First-principles data

We ran r²SCAN on Tm2O3 (C2/m) and found that its lattice thermal conductivity κ_a at room temperature from r2SCAN BTE calculations is 4.42 W/m-K, its κ_ph(300 K) parallel to b from the Peierls–Boltzmann equation at the r²SCAN level is 5.93 W/m-K, its c-axis lattice thermal conductivity at room temperature from the Boltzmann transport equation with r2SCAN is 4.36 W/m-K, its mean free path above which phonons carry half of the heat at room temperature (Boltzmann transport, r²SCAN) is 33.9 nm, its average LTC at room temperature excluding isotope scattering, from r2SCAN Boltzmann transport calculations is 4.91 W/m-K and its fractional four-phonon contribution to the inverse lifetime of heat-carrying phonons at room temperature from Boltzmann transport theory at the r2SCAN level is 10.5 %. When Tm2O3 (Ia-3) is measured, the thermal conductivity is 9.64 W/(m K) (300 K).
When the strontium iridium arsenide SrIr2As2 (I4/mmm) is calculated with r²SCAN, the mass per unit volume is 10.23 g cm⁻³, the formation energy ΔE_cp relative to the most competing phases is 29 meV/atom, the atomisation energy per atom is 5.05 eV per atom and the density of states at the Fermi level is 0.41 per eV per atom.
We ran r2SCAN+rVV10 on vanadium(V) oxide (C2) (remark: without LO-TO splitting) and found that its ω_max(Γ) is 1047 cm^-1. Experimentally, V2O5 (layered V2O5 (PDF 41-1426), Pmmn) has a highest zone-centre phonon of 996 cm⁻¹ (powder, operando Raman spectroscopy).
When the rhodium iridium telluride Rh2IrTe3 (P63/mmc) is calculated with r2SCAN+rVV10, the E_f is -0.21 eV per atom.
We ran HSE06 on LiScSb4O8 (P-4b2) and found that its computed bandgap energy is 3.45 eV.
When the barium hafnium zirconium oxide Ba8Hf3Zr5O24 (R-3m) is calculated with HSE06, the computed bandgap energy is 4.81 eV.
We ran r2SCAN+rVV10 on the (01-15) face of Rb2BrCl5 (R-3m) and found that its specific surface energy is 0.26 J/m2.
We ran r²SCAN on Cu2BeRe6Te3S8 (C2/c) and found that its net magnetization is 0.00 μB per atom.
When NbSI2 (P1) is calculated with r2SCAN+D4, the computed difference between the minimum direct gap and the fundamental band gap of the freestanding monolayer is 0.00 eV, the monolayer ionization potential is 5.52 eV, the vacuum-level shift from one side of a freestanding layer to the other is 0.00 eV, the computed E_g(monolayer) − E_g(bulk) is 0.06 eV and the 2D magnetization M_2D of a freestanding layer is 0 μB per nm².
When Cd4SeS3 (I-42m) is calculated with HSE06, the computed minimum direct band gap is 1.93 eV and the computed band gap in the presence of spin-orbit coupling is 1.87 eV.
When CaHfGe2S6 (R3) is calculated with r²SCAN, the mean atomic volume is 24.1 Å³ per atom.
We ran r²SCAN on the (201) face of Li4Mg4Pt2Au2In3Al (Cmm2) and found that its specific surface energy is 0.93 J/m2.
We ran r2SCAN+rVV10 on SrPbAlGeO6 (F-43m) and found that its mean atomic volume is 10.8 Å³ per atom.
When K2LiVO4 (P21/c) is calculated with PBEsol, the shear elastic modulus is 12 GPa and the E is 32 GPa.
We ran HSEsol on the sodium indium tin germanide NaInSn3Ge2 (P21212) and found that its mean atomic volume is 28.7 Å³ per atom.
We ran r²SCAN on the (112) face of lithium manganese nitride LiMnN2 (I-42d) and found that its specific surface energy is 1.18 J/m2.
When YRh(BO3)2 (R-3) is calculated with r²SCAN, the r2SCAN full-QHA average linear CTE at room temperature is 3.4 ppm/°C, the r²SCAN coefficient of thermal expansion along the direction of lowest expansion at room temperature is 0.8 ppm/°C and the maximum coefficient of linear thermal expansion in any direction at room temperature (r2SCAN) is 8.4 ppm/°C.
When intermetallic LaRh5 (P6/mmm) (nonmagnetic calculation) is calculated with r²SCAN, the E_f is -0.33 eV per atom.
We ran r²SCAN on SrAl4C2N2 (P42/m) and found that its computed bandgap energy is 1.61 eV.
We ran r2SCAN, without spin-orbit coupling, at 300 K on the scandium tin sulfide ScSnS3 (P3112) and found that its conduction-band density of states effective mass is 0.84 m₀ and its DOS effective mass m_d* for holes is 0.63 m₀.
We ran r²SCAN on B5CN4 (Pmma) and found that its mean atomic volume is 6.0 Å³ per atom.
When the indium gallium selenide InGaSe3 (Cm) is calculated with r2SCAN+rVV10, the mass per unit volume is 5.23 g cm⁻³, the formation energy ΔE_cp relative to the most competing phases is 25 meV/atom and the atomisation energy per atom is 3.43 eV per atom.
We ran r2SCAN+rVV10 on SnGeSeS (Pmc21) and found that its mean atomic volume is 24.1 Å³ per atom.
When rhombohedral graphite (carbon) is calculated with r2SCAN+rVV10, the shear elastic modulus is 121 GPa and the E is 292 GPa. As measured, C (diamond, Fd-3m) has a shear modulus of 535 GPa (isotropic average) and a Young's modulus of 1000 GPa (type IIa).